First-principles data

CaY$_{2}$Te$_{4}$ (P2/m) by r²SCAN+rVV10 → cell volume per atom 34.3 A^3/atom
FeCo$_{6}$Al$_{5}$ (P$\bar{3}$m1) by r2SCAN meta-GGA → rms group velocity of electrons at the Fermi energy 3.29 10⁵ m/s, unscreened plasma frequency along a 3.65 eV, unscreened plasma frequency along b 3.65 eV, plasma frequency along the c axis 0.40 eV
MgNiO2 (I41/amd), (001) surface, sites: 1 by RPA, on RPBE's structures → CO adsorption energy E$_{ads}$ calculated within the random-phase approximation (RPA) -0.14 eV
Cu$_{2}$Mg$_{28}$AlSbO$_{32}$ (Cmmm) by r²SCANh → calculated E$_{g}$ 2.39 eV
NiAs-type magnesium telluride (P6$_{3}$/mmc), start: r²SCAN by G₀W₀@r²SCAN → min. E$_{g}$^dir (G0W0, r2SCAN start) 3.40 eV, energy difference between the lowest direct and fundamental quasiparticle gaps (G₀W₀, r²SCAN starting point) 1.31 eV; vs experiment: MgTe (F-43m): band gap = 3.6 eV
Hf$_{3}$Pd$_{3}$Al$_{2}$ (P6$_{3}$/mcm), (10$\bar{1}$2) facet by r2SCAN meta-GGA → surface energy σ 1.88 J/m2
Li$_{3}$Ag$_{2}$ (P4/mmm), (001) facet by r2SCAN meta-GGA → E$_{ad}$ of H using r²SCAN -0.765 eV
InAl$_{26}$P$_{27}$ (F$\bar{4}$3m) by B3LYP → magnetic moment per atom 0.00 μB per atom
Heusler Co2NbAl (Fm-3m) by r²SCAN, from the Fermi surface → average plasma frequency ω$_{p}$ 3.03 eV
Ag13Zn2 (C2/m) by r²SCAN+rVV10 → area-averaged γ of the equilibrium crystal shape (ECS) 1.242 J/m2, fractional area of the dominant set of symmetry-equivalent faces on the Wulff polyhedron 30 %, flatness of the minimum-surface-energy crystal shape 1.01, elongation ratio of the Wulff shape 1, Wulff shape sphericity Ψ 0.94, formation energy E$_{f}$ of 5 nm NPs 0.158 eV per atom
Sr3Al2O6 (R-3) by DD-r²SCANH with spin-orbit coupling → calculated E$_{g}$ 6.65 eV; vs experiment: Sr3Al2O6 (Pa-3): band gap = 6.3 eV
Hf3CBi (Cmcm) by r2SCAN meta-GGA → magnetic moment per atom 0.00 μB per atom
CuAlTeSe (I2$_{1}$2$_{1}$2$_{1}$) by r2SCAN meta-GGA → ε$_{elec}$ from r2SCAN 7.85
Sc$_{2}$BiTe (Pbcm), (011) facet by DFT (PBEsol) → surface energy σ 0.85 J/m2
Ti$_{6}$N$_{5}$ (C2/m), (20$\bar{1}$) facet by r2SCAN meta-GGA → surface energy σ 1.68 J/m2
Sr$_{4}$SnO$_{6}$ (R$\bar{3}$c) by r2SCAN meta-GGA → D$_{calc}$ 5.51 g/cm³, formation energy with respect to competing phases 25 meV/atom, cohesive energy E$_{c}$ 5.24 eV per atom